Calculated properties

We ran PET-MAD-S 1.6 (machine-learned potential) on nitratine (NaNO3) (R-3c) and found that its V/N is 12.2 Å³ per atom. As measured, NaNO3 (R-3c) has a volume of 12.50 Å³/atom (diffraction).